Calculations on Ni4Pt5 (space group C2/m, monoclinic) with EAM (force field) yield an average volume per atom of 13 Å^3/atom.
With MS-B86bl, we obtain for CrCo2Ge (space group P4/mmm) (at 6 GPa) an electronic DOS in a window of about ±0.2 eV centered on the Fermi energy of 0.337 states/eV per atom, an average electron speed at the Fermi level of 3.329 10⁵ m/s, a spin polarization around the Fermi energy of 95.15 % and a highest spin moment of any atom of 2.150 μB.
Calculations on Y2GaAlN4 (space group C2/m) with mTASK yield a calculated E_g (direct) of 2.784 eV.
With MS2, we obtain for SbGaO2Se (space group P4mm, tetragonal) (under biaxial strain of +0.75% in the (001) plane) (remark: doubtful: the pseudopotential, basis or grid may have caused an error) an energy difference ΔE with respect to the unstrained lattice of 0.038 meV atom⁻¹ and a half-trace of the in-plane stress tensor (compression negative) of 1.182 GPa.
With PBEsol+SOC, we obtain for HfZr2NbS8 (space group C222) an electronic DOS in a window of about ±0.4 eV centered on the Fermi energy of 0.373 states/eV per atom.
With DFT (r2SCAN), we obtain for Mo4AlGeC2 (space group P-6m2) (+2.4% biaxial strain in the (10-10) plane, other dimensions held) an electronic DOS in a window of about ±0.2 eV centered on the Fermi energy of 0.587 states/eV per atom, an energy difference ΔE with respect to the unstrained lattice of 22.78 meV atom⁻¹ and a half-trace of the in-plane stress tensor (compression negative) of 10.67 GPa.
Calculations on C22H12S4 (space group P-1, triclinic) (at 4 GPa) with DFT (LDA) yield an electron effective mass m* of 2.75 m_0.
Calculations on Sn2Ni3Co (space group P-3m1, trigonal) with DFT (r2SCAN) yield an average volume per atom of 13 Å^3/atom.
Calculations on AlAgSr (space group P-62m, hexagonal) (at the lattice parameters of SrAgIn) with hybrid DFT (HSE06) yield a calculated bandgap energy of 0.0 eV.
Calculations on Ru6FeW (space group P4/mmm, tetragonal) with DFT-PBEsol (remark: not the ground state) yield a bulk modulus B of 313 GPa.
Calculations on PaAsSe (space group P4/nmm, tetragonal) with DFT-PBEsol (remark: without LO-TO splitting) yield a maximum zone-center phonon frequency (no LO-TO splitting) of 202 cm⁻¹.
Calculations on IrCoRhAl4 (space group Amm2) (-1% biaxial strain in the (001) plane) with r2SCAN+rVV10 yield an average volume per atom of 14 Å^3/atom.
With PBEsol+DMFT, we obtain for VZrTiTe6 (space group Cm, monoclinic) (ε_biax = +1.6% in the (001) plane, all other strains zero) a largest lasting magnetic moment of any d shell in the paramagnetic regime of 1.856 μB, a max. d-shell μ_inst of 2.442 μB and a quasiparticle mass renormalisation of 2.556.
With RPA@r2SCAN, we obtain for Ru4Sc3Sb (space group R-3m, rhombohedral) an enthalpy of formation of -0.6 eV/atom.
Calculations on AlCd3Pd4 (space group I4/mmm, tetragonal) with MACE-MPA-0 (machine-learned potential) yield a wavenumber of the lowest-lying optical phonon at the Brillouin zone centre (negative if imaginary) of 73.98 cm⁻¹.
With DD-r2SCANH, we obtain for PtSn2S6 (space group C2/m, monoclinic) (under biaxial strain of -0.5% in the (001) plane) a calculated E_g (direct) of 2.517 eV.
Calculations on NbW4Mo2 (space group Cm) (-1.5% biaxial strain in the (001) plane) with SevenNet-0 (machine-learned potential) yield an energy difference ΔE with respect to the unstrained lattice of 5.397 meV atom⁻¹ and a half-trace of the in-plane stress tensor (compression negative) of -3.807 GPa.
Calculations on AlIn2N3 (space group P3m1, trigonal) with rSCAN yield a calculated E_g (direct) of 0.736 eV.
With hybrid DFT (HSE06), we obtain for Nb3Mo2Ru5 (space group P4/mmm) (remark: doubtful: it includes the strain energy of another functional's geometry) an enthalpy of formation of -0.1 eV/atom.
With LAK, we obtain for Ruddlesden-Popper ZrBa2O4 (uniaxial [001] strain of +3%) an average volume per atom of 18 Å^3/atom. In the lab, unstrained ZrBa2O4 (I4/mmm) shows a volume of 17.16 Å³/atom (diffraction).
With HSE06+D3(BJ), we obtain for C26H26S2 (space group P-1, triclinic) (at 4 GPa) (remark: doubtful: the cell isn't fully relaxed) an electron effective mass m* of 1.97 m_0.
Calculations on MoSnSe3Te (space group Pm, monoclinic) with rev-vdW-DF2 yield an electronic DOS in a window of about ±0.2 eV centered on the Fermi energy of 0.550 states/eV per atom.
With PET-OMAD-S (machine-learned potential), we obtain for hexagonal diamond Si (space group P63/mmc) (+0.75% shear strain between [11-20] and [0001]) an energy difference ΔE with respect to the unstrained lattice of 0.149 meV atom⁻¹ and a shear stress σ_s of 0.311 GPa.
Calculations on T′-La2CuO4 (space group I4/mmm) (+1.6% biaxial strain in the (100) plane, other dimensions held) with DFT (r2SCAN) yield an electronic DOS in a window of about ±0.2 eV centered on the Fermi energy of 0.110 states/eV per atom, an energy difference ΔE with respect to the unstrained lattice of 6.070 meV atom⁻¹ and a half-trace of the in-plane stress tensor (compression negative) of 4.432 GPa.